DFT results

crystal  symmetry  system  theory  remark  result  experimental value
Nb<sub>3</sub>W<sub>3</sub>Co<sub>6</sub>Ag  Cm  -  PBEsol  -  crystal density 12.37 g/cm^3; mean NN distance 2.452 Å; lattice parameter a 8.346 Å; unit-cell edge length b 4.823 Å; unit-cell parameter c 9.058 Å; conventional unit cell angle β 108.0 degrees  -
face-centered cubic Pd  -  -  SevenNet-l3i5 (machine-learned potential)  -  speed of sound (longitudinal, polycrystalline) 4.554 km s⁻¹; v<sub>t</sub> (polycrystal) 2.156 km s⁻¹; Debye temperature from elastic wave velocities 289.9 K  longitudinal speed of sound 4540 m/s (fcc, 293 K), transverse speed of sound 1.958 km/s (298 K, quasi-isotropic), Debye temperature 274 K (compiled low-temperature limit)
ordered Ta<sub>0.25</sub>Nb<sub>0.75</sub>O<sub>2</sub>  Pmmm  -  MACE-MPA-0 (machine-learned potential)  -  ΔE<sub>f</sub> -2.6 eV atom⁻¹  -
Na<sub>5</sub>InS<sub>4</sub>  P2<sub>1</sub>/m  -  WC  -  calculated energy band gap 2.0 eV  -
tetragonal rutile SnO<sub>2</sub>  -  ε<sub>biax</sub> = -1.6% in the (001) plane  PBE  -  m<sub>e</sub>* 0.17 m_e  unstrained SnO2 (P42/mnm): electron mass 0.3 m_e (density-of-states)
Li<sub>2</sub>TaSbO<sub>6</sub>  R3  -  PET-OMat-S (machine-learned potential)  without LO-TO splitting  maximum zone-center phonon frequency (no LO-TO splitting) 831 1/cm  -
K<sub>4</sub>ZnBiAs  R3m  -  PBE  -  min. optical phonon freq. at Γ (imag. as negative) 25.26 1/cm  -
FeCo<sub>2</sub>Ni  P4/mmm  lattice fixed to that of FePt<sub>2</sub>Ni  PBE  -  magnetic moment 1.7 μ_B/atom  -